Compound & Space group & measured & Theory & Remark & Result \\
\hline
LiGdF4 & I41/a & - & r²SCAN & - & isotropic shear modulus 31.7 GPa; aggregate Young's modulus 84.9 GPa; isotropic Poisson ratio ν 0.338; C$_{11}$ 121 GPa; C$_{12}$ 60.5 GPa; C$_{13}$ 66.9 GPa \\
GeTe$_{4}$Zr & Cmc2$_{1}$ & volume = 29.04 Å³/atom (150 K, diffraction) & BEEF-vdW & - & volume 32.2 Å³ per atom \\
gadolinium copper oxide (Gd$_{2}$CuO$_{4}$) & I4/mmm & - & B3LYP & - & theoretical E$_{g}$ (direct) 2.96 eV \\
cubic Laves phase Al$_{2}$La & - & bulk modulus = 69 GPa & r²SCAN+D3 & - & compression modulus 72 GPa \\
hexagonal CeCo3B2 & P6/mmm, no. 191 & - & LAK & - & Ce spin magnetic moment m$_{s}$ 0.77 μB; Co spin magnetic moment m$_{s}$ 1.16 μB \\
K$_{2}$O$_{4}$S & Pnma & highest zone-centre phonon = 1146 cm⁻¹ (powder, Raman) & PBE & without LO-TO splitting & highest optical phonon frequency at Γ 1116 cm^-1 \\
YAG (Al$_{5}$O$_{12}$Y$_{3}$) & Ia$\bar{3}$d & a = 12.005 Å (single crystal, undoped, X-ray diffraction) & HSE06 & - & length of lattice vector a 11.995 angstrom \\
antifluorite Na2S & Fm-3m & C11 = 81.4 GPa (antifluorite), C12 = 33.4 GPa (antifluorite) & LAK & - & isotropic shear modulus 22.2 GPa; aggregate Young's modulus 54.4 GPa; isotropic Poisson ratio ν 0.226; C$_{11}$ 61.9 GPa; C$_{12}$ 18.6 GPa; C$_{13}$ 18.6 GPa \\
PRbSe$_{6}$ & Pca2$_{1}$ & a = 11.776, b = 6.858, c = 11.46 Å (293 K, diffraction, on the paper's own axes) & PBE & - & length of lattice vector a 12.439 angstrom; unit-cell edge length b 7.068 angstrom; unit-cell edge length c 11.728 angstrom \\
CuH & P63mc & volume = 8.36 Å³/atom (diffraction) & RPBE & - & volume 8.4 Å³ per atom \\
NaCl-type AsGd & - & - & AM05 & - & net magnetization 3.49 μ_B/atom \\
MgCr2O4 & Fd-3m & - & r²SCAN & in its own antiferromagnetic order & net magnetization 0.00 μ_B/atom \\
B$_{3}$Ca$_{4}$GdO$_{10}$ & Cm & - & PBE0 & - & theoretical E$_{g}$ (direct) 6.87 eV \\
mullite-type AlBO$_{4}$Pb & - & - & RPBE & - & compression modulus 64 GPa \\
Na3Si17 & Fd-3m & - & r²SCAN & - & formation energy 0.00 eV/atom \\
matlockite-type BaClF & P4/nmm & - & r²SCAN+rVV10 & - & theoretical bandgap 5.86 eV \\
seligmannite (AsCuPbS$_{3}$) & - & static permittivity = 40 (seligmannite, 295 K, at 2 GHz) & PBE+D3 & - & static dielectric constant 22.5 \\
Ag$_{2}$KPS$_{4}$ & I$\bar{4}$2m & a = 6.598, c = 8.155 Å (single crystal, 293 K, single-crystal X-ray diffraction) & r²SCAN+D3 & - & length of lattice vector a 6.617 angstrom; unit-cell edge length c 8.049 angstrom \\
covellite CuS & - & - & r²SCAN0 & - & net magnetization 0.00 μ_B/atom \\
ClOTi & Pmmn & band gap = 1.8 eV & B3LYP & it relaxed far from the starting structure & theoretical E$_{g}$ (direct) 2.62 eV \\
bütschliite C$_{2}$CaK$_{2}$O$_{6}$ & - & volume = 13.80 Å³/atom (diffraction) & SCAN & - & volume 13.5 Å³ per atom \\
CdP4 & P21/c & band gap = 0.91 eV & HSEsol & - & theoretical E$_{g}$ (direct) 1.00 eV \\
L12 ScPt3 & Pm-3m & volume = 15.50 Å³/atom (diffraction) & SCAN & - & volume 15.3 Å³ per atom \\
Fe3Al & Fm-3m & - & HSEsol & - & volume 12.3 Å³ per atom \\